DFT results

LaAl₆ [Pm3̄m]; LDA; formation enthalpy 0.6 eV/atom
fluorite-type strontium chloride [Fm3̄m], biaxially strained by -1% in the (001) plane; HSE06+D3(BJ)-ATM; calculated energy gap 6.8 eV [experiment: unstrained SrCl2 (Fm-3m): band gap = 7.5 eV (Cl K and L2)]
AuAlSn₂O₆ [Pmm2], pressure: 5 GPa; PBEsol; a 3.385 Å; cell parameter along the b axis 9.191 Å; c 3.948 Å; density ρ 7.535 g/cm3; average distance from each atom to its closest neighbor 1.964 Å; mean Sn-site bond distance (CN = 5) 2.015 Å
FeOsBi2I2 [P2/m]; PBE; net magnetic moment μ 0.2 μB/atom